Simulation summary

At the HSE06 level, a neutral oxygen self-interstitial in Ga4ZnMgO8 (space group #160) (28-atom cell) shows a calculated widest band gap in the vicinity of the Fermi level of 3.805 eV and a calculated E_gap (HOMO-LUMO) of 3.805 eV. In experiments on undoped Zn0.5Mg0.5Ga2O4 (alloy, spinel, Fd-3m), the optical gap is 4.75 eV (single crystal, 298 K, direct, from α² extrapolation, optical absorption).
At the HSE06 level, Rh5VHf2 (space group #55) shows a DOS within ~0.4 eV of E_F of 0.438 states/eV per atom.
At the r²SCAN level, a palladium-on-tantalum substitution in θ-tantalum(III) nitride (space group #187) (25% Pd) shows a DOS within ~0.4 eV of E_F of 0.302 states/eV per atom.
According to rev-vdW-DF2, a sheet of MoSSe (space group Pmma) (1 layer) has a calculated energy band gap of 1.6 eV. When MoSSe (P3m1) is measured, the band gap is 1.96 eV (film, 1 layer, 13 K, scanning tunnelling spectroscopy).
According to PBEsol, Ga6In2CdZn3Sr3 (space group #5) has a calculated energy band gap of 0.0 eV.
According to LDA, a neutral missing oxygen atom (site 2 of 7) in Zn4CdMg2O7 (space group #160) (42-atom cell, from the pure elements) (remark: doubtful: it includes the strain energy of another functional's geometry) has a defect formation energy of 4.4 eV.
According to r²SCAN, a neutral cesium self-interstitial in Cs2Te3 (space group #71) (35-atom cell, Cs-rich) has a defect formation energy of 0.4 eV.
At the r²SCAN level, the Nb2TaGe6(001) surface (space group #21) (6.7 Å film) shows a calculated energy band gap of 0.0 eV.
According to HSE06, Cd substituting for Mg (site 2 of 3) in CaMg5Pt6 (space group Cmmm) (1 in 15) has a DOS within ~0.4 eV of E_F of 0.197 states/eV per atom.
According to HISS, a neutral missing selenium atom (site 3 of 4) in PtSn2S2Se4 (space group #156) (63-atom cell) has a calculated widest band gap in the vicinity of the Fermi level of 0.614 eV and a calculated E_gap (HOMO-LUMO) of 0.614 eV.
At the PBEsol level, the Ba4PI5(100) surface (space group #12) (10.1 Å film) shows an ionisation energy of 4.7 eV.
According to LDA, Cs2PdTe2 (space group Immm) has a direction-averaged hole mass m_h (harmonic mean) of 0.821 mₑ.